According to HSE06@PBE, wurtzite GaN (space group P63mc) (-0.5% uniaxial strain along [11-20]) has a theoretical smallest valence-to-conduction band gap at the same k-point of 2.916 eV. In the lab, unstrained GaN (P63mc) shows a band gap of 3.36 eV (300 K, direct).

At the GW (G0W0 from LDA) level, BN (space group F-43m) (uniaxial strain ∥ [111]: +3%, transverse dimensions constant) shows a theoretical smallest valence-to-conduction band gap at the same k-point of 10.06 eV. Measurements on BN (hexagonal (layered), P63/mmc) find a smallest direct gap of 6.42 eV (film, 300 K, photocurrent excitation spectroscopy).

At the WC level, a 2D sheet of GeBiSbTe4 (biaxial in-plane strain ε = +2%) shows a theoretical smallest valence-to-conduction band gap at the same k-point of 0.474 eV.

At the HSE level, cubic SrHfO3 shows a theoretical smallest valence-to-conduction band gap at the same k-point of 5.070 eV. Experimentally, SrHfO3 (Pnma) has a band gap of 6.1 eV (film, spectroscopic ellipsometry).

According to r²SCAN+D4, hexagonal ZnS has a theoretical smallest valence-to-conduction band gap at the same k-point of 2.830 eV. In experiments on it, the band gap is 3.91 eV (2H, 2 K, gap at Gamma).

At the rSCAN level, Sn3PbTe4 (space group Pm-3m) shows a theoretical smallest valence-to-conduction band gap at the same k-point of 0.168 eV.

According to AM05, LuAgSe2 (space group P212121) (+2.4% uniaxial strain along [100]) has a theoretical smallest valence-to-conduction band gap at the same k-point of 1.226 eV.

At the GGA-PBEsol level, Ba2BiSbO6 (space group R-3) (+1.6% biaxial strain in the (10-10) plane) shows a theoretical smallest valence-to-conduction band gap at the same k-point of 2.638 eV.

At the GW (G0W0 from PBE) level, SnGeO4 (space group Cmmm) (-1.2% uniaxial strain along [010]) shows a theoretical smallest valence-to-conduction band gap at the same k-point of 2.781 eV.

According to DFT-LDA, GeSi2 (space group Imm2) (under biaxial strain of +1.6% in the (001) plane) has a theoretical smallest valence-to-conduction band gap at the same k-point of 0.968 eV.

According to PBE0, GaAlAsSb (space group P3m1) (under biaxial strain of -1.5% in the (0001) plane) (remark: doubtful: the run may have ended in a false, metastable or unconverged electronic or spin state) has a theoretical smallest valence-to-conduction band gap at the same k-point of 0.484 eV.

At the r²SCAN level, CdPb4Se5 (space group I-4m2) shows a theoretical smallest valence-to-conduction band gap at the same k-point of 0.888 eV.

At the GGA-PBE level, InAl2P2As (space group Imm2) shows a theoretical smallest valence-to-conduction band gap at the same k-point of 1.483 eV.

According to RPBE, NaLiS2 (space group P6_3/mmc) (under biaxial strain of -3% in the (0001) plane) has a theoretical smallest valence-to-conduction band gap at the same k-point of 0.778 eV.

According to DFT-LDA, HfF2I2 (space group Cmmm) (uniaxial strain ∥ [100]: +1.6%, transverse dimensions constant) has a theoretical smallest valence-to-conduction band gap at the same k-point of 1.265 eV.

At the GGA-PBE level, In4Al4As7Sb (space group Pm) (under biaxial strain of +1% in the (001) plane) shows a theoretical smallest valence-to-conduction band gap at the same k-point of 0.261 eV.